- Rh3Sc [Pm-3m]: r²SCAN+rVV10 E_f -0.6 eV per atom; vs lab value: formation enthalpy -206.8 kJ/mol (powder, direct synthesis calorimetry)
- Al2Mg3O12Si3 [Ia-3d]: r²SCAN+D3 c33 310 GPa, c44 96.5 GPa, c66 96.5 GPa; vs lab value: C44 92 GPa (pyrope, single crystal, 298 K, adiabatic)
- CsCl-type caesium auride [Pm-3m], at the r2SCAN geometry: QSGW with the vertex calculated E_gap 2.8 eV; vs lab value: optical gap 2.6 eV (optical absorption)
- CuCd(SeO3)2 [P21/c]: rev-vdW-DF2 E_f -0.9 eV per atom
- L21 InMnNi2: LAK Ni spin moment 0.86 Bohr magnetons, Mn spin moment 4.00 Bohr magnetons; vs lab value: ordered moment 0.2 μB (for Ni, 50 K, neutron powder diffraction), ordered moment 3.7 μB (for Mn, 15 K, XMCD)
- TlBiS2 [R-3m]: HSEsol cell length a 4.073 Å, lattice parameter c 21.909 Å; vs lab value: a = 4.104, c = 21.93 Å (X-ray diffraction)
- sillenite Bi12GeO20: HSE06 cell length a 10.209 Å; vs lab value: a = 10.146 Å (cubic, 298 K)
- filled skutterudite LaOs4Sb12: vdW-DF3-opt2 total magnetic moment per atom 0.0 μB/atom
- orthorhombic zinc germanium dinitride [Pna2_1]: HSE06 calculated E_gap 3.3 eV; vs lab value: band gap 3.2 eV (powder, diffuse reflectance at room temperature)
- NaCl-type lithium hydride: PBE+D3 average volume per atom 7 Å3/atom; vs lab value: volume 8.45 Å³/atom (diffraction)
- aluminate sodalite Al6Ca4O16W [I-43m]: r²SCANh E_f -3.2 eV per atom
- Be3Mn4O12SSi3 [P-43n]: BLYP Mn spin moment 3.97 Bohr magnetons
- NaClO3 [P213]: rVV10 cell length a 6.543 Å; vs lab value: a = 6.583 Å (cubic)
- pyrochlore yttrium dititanate: LDA c33 372 GPa, c44 109 GPa, c66 109 GPa; vs lab value: C44 97.2 GPa (at room temperature, by resonant ultrasound spectroscopy, on a single crystal)
- rock salt manganous oxide: optB88-vdW (remark: the mean of the levels into which its lower symmetry splits it) TO phonon frequency at Γ 163 cm^-1; vs lab value: zone-centre TO phonon 268 cm⁻¹ (298 K, infrared absorption)
- monoclinic CaO6Sr2W, at the r2SCAN geometry: r²SCAN with independent particles and HSE06's gap, where absorption reaches 1 per μm calculated optical band gap 4.91 eV; vs lab value: band gap 3.6 eV (powder, diffuse reflectance)
- cubic dimagnesium germanide: vdW-DF3-opt2 cell length a 6.372 Å; vs lab value: a = 6.391 Å (fluorite or antifluorite)
- D024 TiPd3 [P63/mmc]: r²SCAN+D4 average volume per atom 15 Å3/atom; vs lab value: TiPd3 (Pm-3m): volume 13.94 Å³/atom (diffraction)
- RbCoF3 [Pm-3m]: r²SCAN+D4 Co spin moment 2.59 Bohr magnetons; vs lab value: RbCoF3 (phase not stated): ordered moment 3 μB (for Co, 4.2 K)
- trizinc diarsenide (Zn3As2) [P4_2/nmc]: r²SCAN0 E_f -0.3 eV per atom; vs lab value: formation enthalpy -136 kJ/mol
- InPS4 [I-4]: MS2 cell length a 5.802 Å, lattice parameter c 8.930 Å; vs lab value: a = 5.59 Å (tetragonal)
- RbSc(SeO3)2 [P63mc]: PBEsol calculated E_gap 4.2 eV; vs lab value: optical gap 4.9 eV (298 K, UV-vis diffuse reflectance)
- Y3Fe5O12 [Ia-3d]: r²SCANh average volume per atom 12 Å3/atom; vs lab value: volume 11.79 Å³/atom (diffraction)
- L21 GaNbNi2: r²SCAN+rVV10 average volume per atom 13 Å3/atom